Simulation summary

Cd2HgSTe2 (Imm2) by DFT-LDA (remark: doubtful: the gap is so narrow that the bands may be crossed or inverted) -> computed band gap 0.02 eV
As2Mn2Sr (P-3m1) by DFT (r2SCAN) (remark: not the ground state) -> computed band gap 0.00 eV
BN (P-6m2), ultrathin sheet, 3-layer-thick film by r2SCAN+rVV10 -> computed band gap 4.98 eV; vs observed: BN (P-6m2): optical gap = 6.15 eV (nanostructure, 1 layer, 4 K, deep-UV reflectance contrast)
GaTe2Tl(100) (I4/mcm), 8.4 Å thick film by HSE06@PBE -> computed band gap 1.33 eV; vs observed: bulk GaTe2Tl (I4/mcm): band gap = 0.84 eV (thermal gap from electrical transport)